When MgYO4 (space group Cm, #8) is calculated with r²SCAN, the V/N is 11.8 Å3/atom.

When AgAlS2 (space group Fdd2, #43) is calculated with HSE, the V/N is 21.4 Å3/atom. Experiment gives AgAlS2 (P3m1) a volume of 18.14 Å³/atom (diffraction).

When Pd2Cu4Ag (space group Cm) is calculated with SOGGA, the V/N is 12.9 Å3/atom.

We ran Stillinger-Weber (force field) on Zn4S3Te (space group Cm, #8) and found that its V/N is 22.2 Å3/atom.